r²SCAN run on TlPrMo2O8 (No. 60) finished: formation energy = -2.42 eV/atom
r2SCAN+U run on Mn3FeCr8O16 (No. 8) finished: single-crystal elastic constant C11 = 299 GPa, single-crystal elastic constant C12 = 141 GPa, single-crystal elastic constant C13 = 129 GPa, single-crystal elastic constant C22 = 296 GPa, single-crystal elastic constant C23 = 127 GPa, single-crystal elastic constant C33 = 311 GPa
r²SCAN run on Sc6FeGe2 (No. 189) finished: volume = 20.4 Å^3/atom
r2SCAN+rVV10 run on AuSn4As2 (P-1) finished: single-crystal elastic constant C11 = 74.7 GPa, single-crystal elastic constant C12 = 50.7 GPa, single-crystal elastic constant C13 = 50.5 GPa, single-crystal elastic constant C22 = 84.2 GPa, single-crystal elastic constant C23 = 44.0 GPa, single-crystal elastic constant C33 = 80.9 GPa
r2SCAN + spin-orbit coupling run on RhSi3P2 (No. 1) finished: valence-band spin splitting = 14 meV, SOC-induced conduction-band spin splitting = 0.00 meV, conduction-band spin-splitting constant α = 0.08 eV Å
r2SCAN+rVV10 run on C8H4MnO4 (No. 13) finished: formation energy = -0.58 eV/atom
r²SCAN run on SrMg2Ag (No. 63) finished: Im ε_inter at ħω = 0.5 eV = 83, Im ε_inter at ħω = 0.75 eV = 40, Im ε_inter at ħω = 1 eV = 35, Im ε_inter at ħω = 1.25 eV = 19, Im ε_inter at ħω = 1.5 eV = 11, Im ε_inter at ħω = 2 eV = 14
r2SCAN+rVV10 run on Sb2S3 (No. 12) finished: pressure derivative of the band gap = -379 meV/GPa, calculated band gap volume deformation potential = 2.71 eV, calculated aV (lowest direct gap) = 2.71 eV, B = 7.1 GPa [measured: Sb2S3 (Pnma): pressure slope of the gap -70 meV/GPa, bulk modulus 26.9 GPa (pressure-volume equation of state)]